Simulation summary

crystal & space group & system & functional & volume [Å³ per atom] & measured \\
\hline
AlPd3 & Pm-3m & - & rMS-RPBEl & 14.5 & - \\
Cu2In2Sb & P-3m1 & - & DFT (r2SCAN) & 20.7 & - \\
CuAl5 & P-62m & - & DFT (LDA) & 14.9 & - \\
BaPt2B2C & I4/mmm & - & DFT (LDA) & 13.7 & - \\
ThSF2 & Pmmn & - & DFT (r2SCAN) & 16.3 & - \\
Ti4PdInC2 & P-6m2 & - & PET-OMAD-S (machine-learned potential) & 13.7 & - \\
TaMoN & P4/nmm & - & DFT (PBEsol) & 12.2 & volume 12.34 Å³/atom (diffraction) \\
Rb3AgF4 & Immm & - & DFT (LDA) & 18.7 & - \\
ordered HgS0.25Se0.5Te0.25 & R3m & - & Stillinger-Weber (force field) & 28.6 & - \\
Cs2OsO2F4 & C2/m & - & r2SCANh & 18.8 & - \\
FeAuBi3 & P21/m & - & PET-OMat-S (machine-learned potential) & 25.7 & - \\
Cs2HfBr5I & I4mm & +2% uniaxial strain along [110] & PET-OMat-S (machine-learned potential) & 41.5 & - \\